Calculated properties

Measurements on Lu2O3 (Ia-3) find a band gap of 5.5 eV (optical edge). When B-type Lu2O3 is calculated with r2SCAN+D3(BJ)-ATM, the computed smallest direct gap is 4.596 eV.
When the (101) surface of NaAlH4 (I41/a) (4.5 Å film) is calculated with PBEsol, the computed smallest direct gap is 4.769 eV.
When the (010) surface of SrSn2Te3 (Immm) (9.6 Å film) is calculated with PBEsol, the computed smallest direct gap is 0.793 eV.
When the (010) facet of Cd3SeTe2 (Cc) (film 20.2 angstroms in thickness) is calculated with HSE06, the computed smallest direct gap is 1.736 eV.
When ScGeTaO6 (P42nm) is calculated with HSE06, the computed smallest direct gap is 4.089 eV.
When the (110) surface of BeGeSb2 (I-42d) (10.3 Å film) is calculated with HISS, the computed smallest direct gap is 1.000 eV.
We ran HSE06+D3 on an ultrathin sheet of HfSn2PtSe8 (Cm) (layer number N = 1) and found that its computed smallest direct gap is 1.878 eV.
We ran GW (G0W0 from PBEsol) on the (001) surface of CsHgBrI2 (P21/m) (8.2 Å film) and found that its computed smallest direct gap is 4.748 eV.
We ran HSE06 on a (110)-oriented film of BaPdS2 (t ≈ 11 Å, outermost Ba atoms replaced with Ca) and found that its computed smallest direct gap is 1.664 eV.
We ran optB88-vdW on the (110) facet of CuAsO4 (I41md) (film 6.7 angstroms in thickness) and found that its computed smallest direct gap is 0.414 eV.
We ran HSE06 on a (111)-oriented film of Rb2ZrBr6 (film thickness ~12 Å, plane indexed on the ordered lattice) and found that its computed smallest direct gap is 3.954 eV.
We ran HISS on the (11-20) facet of SnZrBr6 (R-3) (film 6.8 angstroms in thickness) and found that its computed smallest direct gap is 3.876 eV.
We ran HISS on a (001) film of RhAsTe (about 12 Å thick, with P for the outermost As) and found that its computed smallest direct gap is 0.775 eV.
We ran PBEsol on the (110) facet of Ge (P42/mnm) (H-terminated 9.2 Å slab) and found that its computed smallest direct gap is 1.477 eV.
We ran PBEsol+D3(BJ) on an ultrathin sheet of Li2SeI6 (R-3) (3-layer stack) and found that its computed smallest direct gap is 1.666 eV.
We ran HSE06 on CaB2C2 (I4/mcm) and found that its computed smallest direct gap is 1.664 eV.
When Cd2HgSe2Te (Imm2) is calculated with HSE12+SOC, the computed smallest direct gap is 0.770 eV and the directional harmonic mean hole mass ⟨1/m_h*⟩⁻¹ is 0.155 m0.
We ran HISS+SOC on the (001) facet of IrInO4 (P2/c) (film 5.3 angstroms in thickness) (remark: doubtful) and found that its computed smallest direct gap is 2.288 eV.
When the (10-10) surface of Cs3ClBr2 (P-3m1) (17.4 Å film) is calculated with HISS, the computed smallest direct gap is 5.041 eV.
When the (11-20) surface of Cs2Rb2HgBi2 (R-3m) (9.5 Å film) is calculated with r2SCAN, the computed smallest direct gap is 0.553 eV.
In the lab, bulk AgInTe2 (I-42d) shows a smallest direct gap of 1.12 eV (300 K, absorption). We ran r2SCAN on the (11-20) facet of AgInTe2 (P3m1) (film 9.1 angstroms in thickness) and found that its computed smallest direct gap is 1.190 eV.
When NaCl-type BaPo is calculated with HSE06, the computed smallest direct gap is 2.568 eV and the directional harmonic mean hole mass ⟨1/m_h*⟩⁻¹ is 0.318 m0.
When the (100) facet of ordered Mg0.5Cd0.5S (P-4m2) (film 10.2 angstroms in thickness) is calculated with HISS, the computed smallest direct gap is 3.630 eV.
When Y6NiBr10 (P-1) is calculated with HSE06, the computed smallest direct gap is 1.109 eV.